* ScTa₀.₆₅Nb₀.₃₅O₄ in P2/c, configurationally random alloy: r²SCAN average niobium–oxygen nearest-neighbour (NN) separation 2.01 Å, average tantalum–oxygen nearest-neighbour (NN) separation 2.00 Å
* (010)-oriented weberite-type Na₂NiCrF₇ surface, NiF (out of NaNiF) termination above 2 F, from the bulk band edges: r2SCAN+U EA 2.06 eV
* (100)-oriented TiV₃N₄ surface in Pm3̄m, TiVN₂ termination above V₂N₂: r²SCAN work function φ 3.07 eV
* MgZnTe₂ in P4̄m2, Zn_Te center: HSE transition level ε(-/2-) measured from the VBM 2.39 eV, transition level ε(-/2-) measured down from the CBM 0.16 eV
* high-pressure clinoenstatite (magnesium metasilicate) in C2/c, Cl_O center, on the 8f position with (x, y, z) = (0.12, 0.27, 0.13): r2SCAN with HSE06 band edges (remark: further charges may be stable) transition level ε(+/-) measured from the VBM 5.49 eV, transition level ε(+/-) measured down from the CBM 1.15 eV
* Cu₂O (dicopper oxide) in Pn3̄m, (N_O + Cl_O) complex: HSE (remark: Cl_O–N_O can rearrange into a lower defect) net spin moment at charge +1 1 μ_B, net spin moment at charge 0 0 μ_B
* MgGe₀.₅Ti₀.₅O₃ in R3̄, configurationally random alloy: r²SCAN mixing enthalpy 15.0 meV per atom, interaction parameter Ω 0.300 eV per shared site, ρ 4.42 g cm⁻³, unit-cell volume increase over the Vegard value 0.1 %
* Ti₂AlC MAX phase in P6₃/mmc, dilute Co impurity: r²SCAN (remark: it replaces Al) solution energy at the solubility limit 1.84 eV, ΔV -4.2 Å³ per solute atom, magnetic moment m of the solute 1.9 μ_B
* Bi2(SeO3)2(SeO4) in C2/c, interstitial H: DD-RSH-CAM transition level ε(+/-) measured from the VBM 3.57 eV, transition level ε(+/-) measured down from the CBM 2.71 eV
* wurtzite-stannite Cu₂HgGeS₄, Ge_Cu center, at the chemical potential limit most favorable to the defect: r2SCAN with HSE06 band edges (remark: further charges may be stable) defect formation energy at mid-gap 1.50 eV
* C₄H₄BrN₂NaO₃ in C2/c, V_N center, on the 8f position with (x, y, z) = (0.25, 0.49, 0.99): r2SCAN+rVV10 with HSE06 band edges transition level ε(+/0) measured from the VBM 1.49 eV, transition level ε(+/0) measured down from the CBM 2.98 eV, transition level ε(0/-) measured from the VBM 3.36 eV, transition level ε(0/-) measured down from the CBM 1.11 eV
* 4H-carborundum, In_C center, on the 2b lattice site, (x, y, z) = (1/3, 2/3, 0.44): r2SCAN with HSE06 band edges (remark: further charges may be stable) emission bandwidth at 300 K for hole capture by a center of charge -1 0.39 eV
* (001)-oriented Mg₂SnSiP₄ surface in I4̄, half a layer of MgSn termination above 2 P, from the bulk band edges: r²SCAN EA 3.80 eV
* Fe₇(PO₄)₆ in P1̄: r2SCAN+U volume per atom 11.2 Å^3/atom; vs experimental value: volume = 11.43 Å³/atom (diffraction)
* (0001)-oriented HgP₂ surface in P6₃/mmc, half a layer of Hg termination above P, from the bulk band edges: HSE valence band maximum below the vacuum level 4.83 eV
* bixbyite In2O3 in Ia-3, vacancy of In next to interstitial H: PBE0 (remark: the host may rearrange around v_In–H_i(+2); the host may rearrange around v_In(+1)) pair binding energy for V_In⁺ + Hᵢ⁺ → (V_In–Hᵢ)²⁺ (energy released on pairing) 1.03 eV
* (0001)-oriented SrMgAu₂Ga₂ surface in P3̄m1, Ga termination above Au: r²SCAN work function φ 4.54 eV
* KPO₃ (potassium metaphosphate) in P2₁/c, Hᵢ center: HSE transition level ε(+/-) measured from the VBM 4.48 eV, transition level ε(+/-) measured down from the CBM 2.56 eV
* (001)-oriented orthorhombic strontium tin oxide surface in Pnma, 2 O termination above O: r²SCAN specific surface energy 1.42 J/m2
* Mg₁.₂₅Ni₀.₇₅V₂O₇ in P2₁/c, configurationally random alloy: r2SCAN+U average magnitude of the local Ni spin moment (atomic spheres) 1.69 μ_B
* α-gallium germanium telluride, As_Te center, at the chemical potential limit most favorable to the defect: r2SCAN+rVV10 with HSE06 band edges defect formation energy at mid-gap 0.21 eV
* (001)-oriented CaTi₂F₁₀ surface in C2, half a layer of F termination above F and TiF: r²SCAN E − E_VBM of occupied surface states 0.32 eV, energy of the lowest unoccupied surface state below the CBM 0.16 eV, half the trace of the surface stress tensor (tensile positive) 0.3 N/m
* (101)-oriented Zn₂SnGeP₄ surface in I4̄, Zn termination above P, from the bulk band edges: r²SCAN EA 3.77 eV
* fcc iridium, migration of the Re_Ir–V_Ir pair: r²SCAN migration barrier for 3D diffusion 3.50 eV, highest TS energy among impurity hops 3.50 eV, activation energy of the diffusion coefficient 5.13 eV, formation energy of a vacancy 1.58 eV, binding energy of the solute-vacancy pair (positive when bound) -0.05 eV